| formula | space group | case | theory | theoretical band gap [eV] | experimental value |
|---|---|---|---|---|---|
| monoclinic AlHfO3F | Pc | - | HSE | 6.47 | - |
| KMg3SbTe2 | P63/mmc | - | r²SCAN | 1.75 | - |
| Li7Ag2As3 | Cc | start: r²SCAN | GW (G₀W₀@r2SCAN) | 1.39 | - |
| r-boron nitride | - | - | HSE | 5.44 | optical gap = 5.95 eV (3-layer polytype, 8 K, micro-photoluminescence) |
| tetragonal KZnN | I4/mmm | - | r2SCAN+rVV10 | 0.52 | - |
| monoclinic SrAl2O(BO3)2 | P21/m | - | r²SCAN | 5.02 | - |
| orthorhombic Cs2In2SiP4 | Ibam | - | HSE | 2.24 | - |
| LaNiO3 | Pnma | - | r²SCAN | 0.00 | LaNiO3 (phase not stated): band gap = 0 eV (metallic, no gap) |
| low-pressure magnesium boron nitride | - | - | HSE | 2.56 | - |
| monoclinic Li2CoN | P21/c | - | r²SCAN | 0.00 | - |
| Heusler Ru2ZrSn | - | - | HSE | 0.48 | - |
| rhombohedral Ag2NiO2 | R-3m | - | r2SCAN+U | 0.00 | Ag2NiO2 (C2/m): band gap = 0 eV (a metal, no gap) |
| YCrB4 | Pbam | - | HSE | 0.00 | band gap = 0.17 eV |
| trigonal WMo2Se2S12 | P312 | - | HSE06+D3 | 2.30 | - |
| trigonal Cd3TeSe2 | P3m1 | - | HSE | 0.97 | - |
| HfTi3O8 | Cm | - | HSE | 4.46 | - |